SnSi3C2Ge2 in No. 25, +3% biaxial strain in the (001) plane by DFT-PBEsol -> volume per atom 17.1 Å3/atom
Ta3Nb2C5 in No. 8 by SevenNet-l3i5 (machine-learned potential) -> volume per atom 11.7 Å3/atom
zinc tin phosphide in No. 43, I-42d order by SevenNet-0+D3(BJ) (machine-learned potential) -> volume per atom 22.4 Å3/atom
CdHgAsBr in No. 156 by PBE+D3(BJ) -> volume per atom 31.8 Å3/atom
GeSi3O8 in P2/m, -2.4% uniaxial strain along [100] by DFT-PBEsol -> volume per atom 8.2 Å3/atom
Bi2RuAlO6 in No. 123 by vdW-DF-cx -> volume per atom 11.6 Å3/atom
CuCl2 in P-3m1 by PBEsol+D3(BJ) -> volume per atom 18.3 Å3/atom; vs measured: CuCl2 (C2/m): volume = 21.92 Å³/atom (diffraction)
SnSi3O8 in No. 42 by MACE-MPA-0 (machine-learned potential) -> volume per atom 20.2 Å3/atom